{"formula": "TiSe₃ (titanium selenide)", "sg": "P2₁/m, no. 11", "case": "+1.2% [010]/[100] shear strain", "xc": "LDA", "density of states within about 0.2 eV of the Fermi energy [states/eV per atom]": 0.176}
{"formula": "LiInO₂ (lithium indium oxide)", "sg": "I4₁/amd, no. 141", "xc": "GW (G₀W₀@r²SCAN)", "calculated band-gap energy [eV]": 3.55, "observed": "optical gap = 4.0 eV (from a Tauc plot, at an unstated temperature, by diffuse reflectance, on a powder)"}
{"formula": "Ti-Ir-Ni-Al compound Ti₃Ir₂NiAl₃", "sg": "P6̄2m, no. 189", "case": "biaxial ε∥ = +3%, (0001) plane", "xc": "MACE-MPA-0 (machine-learned potential)", "lowest ω_opt(Γ) (< 0 if imaginary) [1/cm]": 60.51}
{"formula": "K6B2Sb3As", "sg": "P1", "xc": "SevenNet-l3i5 (machine-learned potential)", "mean atomic volume [A^3/atom]": 35.2}
{"formula": "NiCN₂", "sg": "P6̄m2, no. 187", "xc": "r²SCAN", "mean atomic volume [A^3/atom]": 9.9, "observed": "NiCN2 (P63/mmc): volume = 9.98 Å³/atom (293 K, diffraction)"}
{"formula": "Rb3AgMg4Sb4", "sg": "I4mm", "xc": "HISS", "remark": "doubtful: it includes the strain energy of another functional's geometry", "enthalpy of mixing ΔH_mix from the P4/nmm end members RbMgSb and AgMgSb [meV per atom]": 20.51}
{"formula": "Ge₂N₂O", "sg": "I4/mmm, no. 139", "xc": "LDA", "density of states within about 0.2 eV of the Fermi energy [states/eV per atom]": 0.146}
{"formula": "HfMoB2", "sg": "Amm2", "xc": "OFR2", "mean atomic volume [A^3/atom]": 11.3}